DFT results

Compound  Symmetry  System  Theory  Remark  Volume [Å³ per atom]  expt.
Cd5Hg5S2Se8  Cm  -  Stillinger-Weber (force field)  -  27.3  -
hafnium tantalum carbide HfTa₂C₃  C2/m, #12  -  PET-OMat-S (machine-learned potential)  -  11.6  -
sulvanite-type copper tantalum sulfide  -  -  r2SCAN+rVV10  -  20.2  -
Mn2RuPt  P4/mmm  at 2 GPa  GGA-PBEsol  -  13.5  -
calcium zirconium iridium silicide CaZrIr₆Si₄  P6/mmm, #191  at 3 gigapascals  GGA-PBE  -  16.0  -
Cu3Au-type InPt₃  -  -  GGA-PBE  -  16.6  volume 15.86 Å³/atom (diffraction)
zirconium tungsten silicide Zr₄WSi₅  R3̄m, #166  at 6 gigapascals  GGA-PBEsol  -  17.5  -
MnFeCo₆ intermetallic  P4/mmm, #123  -  GGA-PBEsol  -  10.4  -
MgEr4Ni  F-43m  -  GGA-PBE  -  25.5  -
cadmium manganese telluride Cd₃Mn₂Te₅  R3̄m, #166  +1.5% uniaxial strain parallel to [112̄0]  GGA-PBEsol  not the ground state  25.4  -
indium scandium oxide InScO₃  R32, #155  -  GGA-PBE  -  12.6  -
CsCl-type CdAu  -  +1% biaxial strain parallel to (110)  r²SCAN  -  19.1  unstrained CdAu (Pm-3m): volume 18.30 Å³/atom (diffraction)
PdNi  R-3m  +1% biaxial strain in the (0001) plane  WC  -  13.0  -
VTiSi2  Pmmm  -  PET-MAD-S 1.6 (machine-learned potential)  -  13.6  -
ordered In₀.₅AlGa₀.₅S₃  R3, #146  -  LDA  -  18.0  -
In2CS  P3m1  +2% biaxial strain in the (0001) plane  GGA-PBEsol  -  21.2  -